Computed values

1. BaMgBiH (11-20) surface in P3m1, No. 156, t_film = 12.0 Å: HSE06 ionisation energy 4.45 eV
2. Cu2SiS3 (100) surface in Cmc2_1, No. 36, t_film = 5.4 Å: LDA ionisation energy 5.45 eV
3. CaTlTeI, Se substituting for I in a sheet, 1 in 9: r²SCAN+D3(BJ) (remark: doubtful) ionisation energy 6.20 eV
4. AlB5N6 (100) surface in C2, No. 5, t_film = 11.9 Å: HISS ionisation energy 8.31 eV
5. AgAlS2 (silver aluminium sulfide) in Pna2_1, No. 33, (100) face, t_film = 13.2 Å: r²SCAN+D4 ionisation energy 6.19 eV
6. CuAsSe2, (100)-oriented film, thickness ≈ 8 Å, indices referred to the ordered cell, Bi substituted for the outermost As: HSE06 ionisation energy 4.70 eV
7. Na4AgCl5 (11-20) surface in R-3m, No. 166, t_film = 4.0 Å: r2SCAN ionisation energy 5.78 eV
8. KBiSSe (11-20) surface in R3m, No. 160, t_film = 8.3 Å: WC ionisation energy 4.43 eV
9. KMg2Cd2As3 (11-20) surface in R-3m, No. 166, t_film = 4.4 Å: LDA ionisation energy 4.40 eV
10. Cu2MnSiS4 (100) surface in I-42m, No. 121, t_film = 5.3 Å: r2SCAN ionisation energy 5.45 eV
11. GaS (gallium(II) sulfide) in Pnnm, No. 58, (100) face, t_film = 10.4 Å: HISS ionisation energy 6.38 eV [lab value: GaS (P63/mmc): ionisation energy 6.5 eV (ultraviolet photoemission in ultrahigh vacuum)]
12. BaMnWO6 (11-20) surface in P312, No. 149, t_film = 7.6 Å: HSE06 ionisation energy 7.26 eV
13. ordered In0.5Ga0.5S (010) surface in P2_1/m, No. 11, t_film = 11.0 Å: HISS ionisation energy 5.31 eV
14. InSbS in C2/m, No. 12, 2D slab, 4 layers thick: HSEsol ionisation energy 5.44 eV
15. RbCdGeAs2 (001) surface in P-1, No. 2, t_film = 12.2 Å: r2SCAN ionisation energy 4.26 eV
16. ZrSnSe4 in Cmc2_1, No. 36, 2D slab, 1 monolayer: LDA ionisation energy 5.17 eV
17. MgBeCd2Te4 (010) surface in Cm, No. 8, t_film = 8.8 Å: MS1 ionisation energy 5.57 eV
18. ordered Cd0.25Zn0.75S (010) surface in Cm, No. 8, t_film = 3.9 Å: GAM ionisation energy 6.35 eV
19. Na2AgPO4 in I-42m, (100) surface, 12.1 Å film: r2SCAN ionisation energy 4.86 eV
20. MgZn2Te3 (100) surface in I-4m2, No. 119, t_film = 10.9 Å: r2SCAN ionisation energy 5.61 eV
21. MgCd2S3, (10-10)-oriented film, around 10 Å thick, {211} surface in the parent cubic setting, substitutional Mn on the outermost Cd sites: LDA ionisation energy 5.17 eV
22. TlInF3 (100) surface in I4/mmm, No. 139, t_film = 4.3 Å: HSEsol ionisation energy 7.05 eV
23. tetragonal calcium tungsten oxide (101) surface, t_film = 9.5 Å: WC ionisation energy 6.05 eV
24. Cu2GeO3 (010) surface in Cc, No. 9, t_film = 15.9 Å: WC (remark: doubtful: the cells may differ in a second way, such as a distortion that only some of them made, so their differences needn't come from the stated change) ionisation energy 5.28 eV
25. HfSnGe2O8 (100) surface in Cmmm, No. 65, t_film = 9.7 Å: HISS+SOC ionisation energy 9.49 eV
26. ZrF4 (zirconium fluoride) in Ccce, No. 68, 2D slab, 2 layers thick: r²SCAN+D3(BJ)-ATM ionisation energy 10.35 eV
27. Sr2SnO2S2 (010) surface in C2/m, No. 12, t_film = 9.5 Å: r2SCAN ionisation energy 3.77 eV
28. BaAu2SiSe4 in I222, (001) surface, 8.2 Å film: PBEsol ionisation energy 5.21 eV
29. IrF4 in Fdd2, (010) surface, 9.5 Å film: HSE06 ionisation energy 7.54 eV
30. AgAlO2 (silver aluminum oxide) in Pna2_1, No. 33, (100) face, t_film = 8.0 Å: LDA ionisation energy 5.75 eV
31. PbSnSe2 (001) surface in P4/nmm, No. 129, t_film = 12.1 Å: HSE03 ionisation energy 3.97 eV
32. ordered In0.25Ga0.75Se0.75S0.25, neutral Se-site vacancy (next to 1 Ga and 2 In) in a sheet, 32-atom simulation cell: BLYP (remark: doubtful) ionisation energy 5.19 eV